DFT results

NbWTi2O8 (Cm) (+1% biaxial strain in the (001) plane) was studied in WC, where its D(E) averaged from about 0.4 eV below to about 0.4 eV above EF equals 0.220 states/eV per atom. PtCrO2 (C2/m) (+1.2% uniaxial strain along [001]) was studied in PBEsol, where its D(E) averaged from about 0.4 eV below to about 0.4 eV above EF equals 0.203 states/eV per atom, its highest spin moment of any atom equals 2.550 Bohr magnetons, its energy relative to the unstrained structure equals 1.779 meV/atom and its axial stress under uniaxial loading (tensile positive) equals 4.652 GPa. Nb2Mo2Se5Te3 (Pm) was studied in PBE+D3(BJ), where its D(E) averaged from about 0.4 eV below to about 0.4 eV above EF equals 0.433 states/eV per atom. SnSi5C4Ge2 (P3m1) (+1.5% biaxial strain in the (10-10) plane, other dimensions held) was studied in r2SCAN, where its D(E) averaged from about 0.4 eV below to about 0.4 eV above EF equals 0.131 states/eV per atom, its energy relative to the unstrained structure equals 6.523 meV/atom and its ⟨σ∥⟩ (tension positive) equals 4.818 GPa. WCu5 (P6322) (at 3 GPa) was studied in PBE, where its D(E) averaged from about 0.4 eV below to about 0.4 eV above EF equals 0.677 states/eV per atom. Within WC, AuPdSn2 (P-31m) (at 2 GPa) (remark: doubtful) is found to have a D(E) averaged from about 0.4 eV below to about 0.4 eV above EF of 0.353 states/eV per atom. Within PBE, ordered Si0.5Sn0.5 (P3m1) is found to have a D(E) averaged from about 0.4 eV below to about 0.4 eV above EF of 0.106 states/eV per atom. Within r2SCAN, Pt7NiGe3Si5 (Pm) (+2.4% biaxial strain in the (001) plane) is found to have a D(E) averaged from about 0.4 eV below to about 0.4 eV above EF of 0.248 states/eV per atom. In5AlN3As3 (Cm) (+2.25% uniaxial strain along [010], other dimensions held) was studied in PBE, where its D(E) averaged from about 0.4 eV below to about 0.4 eV above EF equals 0.063 states/eV per atom, its energy relative to the unstrained structure equals 3.567 meV/atom and its axial stress under uniaxial loading (tensile positive) equals 2.575 GPa. Within PBE, Ga5AlNSb5 (Cm) is found to have a D(E) averaged from about 0.4 eV below to about 0.4 eV above EF of 0.196 states/eV per atom. Sn2S2SeTe (P3m1) was studied in rVV10, where its D(E) averaged from about 0.4 eV below to about 0.4 eV above EF equals 0.532 states/eV per atom. HfZr2Nb2O10 (R-3m) (-2% biaxial strain in the (0001) plane) was studied in vdW-DF-C09 (remark: doubtful), where its D(E) averaged from about 0.4 eV below to about 0.4 eV above EF equals 0.505 states/eV per atom. Within PBEsol, W2Mn3Si (P63/mmc) (spins ferromagnetic) is found to have a D(E) averaged from about 0.4 eV below to about 0.4 eV above EF of 1.076 states/eV per atom, a spin polarization around the Fermi energy of 31.48 % and a highest spin moment of any atom of 1.219 Bohr magnetons. Within LDA, CrSb2 (Fdd2) is found to have a D(E) averaged from about 0.4 eV below to about 0.4 eV above EF of 0.422 states/eV per atom and a highest spin moment of any atom of 2.501 Bohr magnetons. In the lab, CrSb2 (orthorhombic marcasite, Pnnm) shows an ordered moment of 1.9 μB (for Cr, neutron diffraction). Within WC, Ba2Fe4S3Se3 (Amm2) (+1.5% shear strain between [010] and [001]) (remark: doubtful) is found to have a D(E) averaged from about 0.4 eV below to about 0.4 eV above EF of 0.706 states/eV per atom, an energy relative to the unstrained structure of 0.343 meV/atom and a shear stress of 0.363 GPa. Within PBE, RuCuAl12 (Amm2) (at 2.5 GPa) is found to have a D(E) averaged from about 0.4 eV below to about 0.4 eV above EF of 0.413 states/eV per atom.